DFT results

When the gold iodide AuI in P42/ncm (+1.5% (001) biaxial strain) is calculated with PBE+D3(BJ) (remark: without LO-TO splitting), the highest Γ-point phonon frequency is 199 1/cm.
We ran vdW-DF-cx on NbMnSi in P-62m and found that its D(E) averaged from about 0.2 eV below to about 0.2 eV above EF is 0.693 states/eV per atom, its spin polarization P close to the Fermi level is 40.65 % and its largest local spin magnetic moment μ_spin is 0.667 μ_B.
We ran HSE06@PBE on Ga3PAs2 in P3m1 (P3m1 order with 33% unlike pairs) and found that its calculated E_gap is 1.4 eV.
When the potassium silver titanium fluoride K2AgTiF6 in Fm-3m is calculated with PBE, the calculated E_gap is 0.0 eV.
We ran r²SCAN on TiSiO4 in P2 (-2.4% uniaxial strain along [010]) and found that its a is 5.262 Å, its b-axis length is 9.229 Å, its c is 5.901 Å, its D_calc is 2.433 g/cm³, its average nearest-neighbor distance is 1.683 Å and its shortest O–neighbor distance in the first coordination shell is 1.614 Å.
When CsKMgSe2 in P-4m2 (at 3 GPa) is calculated with LDA, the calculated Eg^dir is 1.883 eV.
When TiCu in R-3m is calculated with PBEsol, the formation energy is 0.1 eV per atom. Experimentally, TiCu (P4/nmm) has a formation enthalpy of -19.2 kJ/mol (powder, high-temperature calorimetry).
We ran HSE06@PBE on the lithium tantalum niobium oxide Li2TaNbO6 in P4/m (external pressure of 10 GPa) and found that its calculated Eg^dir is 4.130 eV.
When the Fe-Pt-Ni compound Fe3PtNi2 in C2/m (+3% equibiaxial strain in (001), other strain components zero) is calculated with PBE, the D(E) averaged from about 0.2 eV below to about 0.2 eV above EF is 0.672 states/eV per atom, the spin polarization P close to the Fermi level is -52.12 %, the largest local spin magnetic moment μ_spin is 2.832 μ_B, the E_strain is 26.72 meV per atom and the average of the two in-plane principal stresses (tension taken as positive) is 10.92 GPa.
We ran r2SCAN+rVV10 on In2NiAg2Cu7 in Pmm2 and found that its cell volume per atom is 14 Å³/atom.
We ran GW (G0W0@PBE) on α-quartz SiO2 in P3221 (+2.4% biaxial strain in the (0001) plane) and found that its calculated E_gap is 8.7 eV. When unstrained SiO2 (quartz, P3121) is measured, the band gap is 9.0 eV (approximate).
When a sheet of NbCoTe2 (+1% biaxial strain in its plane) is calculated with PBEsol, the average nearest-neighbor distance is 2.528 Å, the geometric thickness (center to center of the outermost atoms) is 4.635 Å, the shortest Co–neighbor distance in the first coordination shell is 2.458 Å and the longest Co bond length in the first coordination shell is 2.876 Å.
When monoclinic HfO2 in P21/c is calculated with PBE, the calculated E_gap is 4.0 eV. Experimentally, it has a band gap of 5.7 eV (monoclinic).
When the yttrium scandium nitride YScN2 in P4/mmm (under uniaxial strain of -3% in the [100] direction) is calculated with HSE06 (remark: doubtful: the step to a band edge, which was taken from another method's bands, may not hold here), the calculated E_gap is 0.8 eV.
We ran LDA on the tantalum niobium nitride Ta2NbN3 in P-62m and found that its D(E) averaged from about 0.4 eV below to about 0.4 eV above EF is 0.086 states/eV per atom.
When Li4SnSiAs4 in Amm2 (at the lattice parameters of Li4SnSiP4) is calculated with PBEsol, the D(E) averaged from about 0.2 eV below to about 0.2 eV above EF is 0.215 states/eV per atom.
When rutile VO2 is calculated with PBE, the cell volume per atom is 10 Å³/atom. In experiments on it, the volume is 9.77 Å³/atom (diffraction).
When the Ti-Co compound TiCo3 in I4/mmm is calculated with LDA, the D(E) averaged from about 0.2 eV below to about 0.2 eV above EF is 1.438 states/eV per atom, the mean carrier speed at the Fermi energy is 2.014 10⁵ m/s, the spin polarization P close to the Fermi level is -47.04 % and the largest local spin magnetic moment μ_spin is 1.073 μ_B.
When ordered Hf0.5Zr0.5O2 in P21 is calculated with PBE, the cell volume per atom is 12 Å³/atom.
When the yttrium protactinium oxide YPaO4 in I41/amd (+1.5% (001) biaxial strain) is calculated with PBEsol (remark: without LO-TO splitting), the highest Γ-point phonon frequency is 645 1/cm.
When AlBN2 in Pmm2 (external pressure of 3 GPa) is calculated with vdW-DF-C09, the calculated Eg^dir is 3.032 eV.
We ran SevenNet-l3i5 (machine-learned potential) on ordered Mg0.5Zn0.5O in P3m1 and found that its ΔE relative to C2 is -17.80 meV per atom.
We ran r²SCAN on CdSbS2Br in C2/m (-3% uniaxial strain along [100]) and found that its a is 12.68 Å, its b-axis length is 3.968 Å, its c is 9.902 Å, its D_calc is 5.045 g/cm³, its average nearest-neighbor distance is 2.606 Å and its shortest S–neighbor distance in the first coordination shell is 2.488 Å. In the lab, CdSbS2Br (C2/m) shows a = 12.938 Å (293.15 K, X-ray diffraction, on the paper's own axes).
We ran r²SCAN on Sr2HfMnO6 in P4/mmm (started as P4/mmm) (remark: not the ground state) and found that its largest local spin magnetic moment μ_spin is 2.865 μ_B.
When the Li-In compound Li5In4 in P-3m1 (under uniaxial strain of +0.8% in the [11-20] direction) is calculated with PBEsol, the cell volume per atom is 19 Å³/atom.
We ran PBEsol on the titanium oxide TiO2 in P3221 (+2.4% equibiaxial strain in (11-20), other strain components zero) (remark: doubtful) and found that its hole effective mass (harmonic mean over directions) is 1.705 m_0. When unstrained TiO2 (anatase, I41/amd) is measured, the hole mass is 0.8 m_e (298 K).
We ran PBE on MnCoTe2S2 in Pm (+1.2% biaxial strain in the (001) plane) (remark: doubtful) and found that its a is 5.127 Å, its b-axis length is 3.717 Å, its c is 6.004 Å, its D_calc is 6.288 g/cm³, its average nearest-neighbor distance is 2.387 Å and its shortest S–neighbor distance in the first coordination shell is 2.284 Å.
We ran PBE on MnGeS2 in C2/m (-1% (001) biaxial strain) and found that its longest Ge bond length in the first coordination shell is 2.708 Å and its out-of-plane strain normal to (001) is 0.854 %.
We ran PBEsol on the strontium zirconium titanium oxide Sr4ZrTi3O12 in Pmmm (+1% equibiaxial strain in (010), other strain components zero) and found that its effective mass of electrons is 0.60 m_0.
When FeOCl in P2/c (under uniaxial strain of -1.5% in the [100] direction) is calculated with rVV10, the largest local spin magnetic moment μ_spin is 3.336 μ_B, the E_strain is 1.113 meV per atom and the uniaxial tensile stress (negative in compression) is -1.490 GPa.
We ran PBEsol on GeSi2O6 in C2 (+1% biaxial strain in the (001) plane, other dimensions held) and found that its effective mass of electrons is 0.52 m_0.
We ran PBE on Ba3ZrTi2O9 in Cmmm and found that its formation energy is -3.1 eV per atom.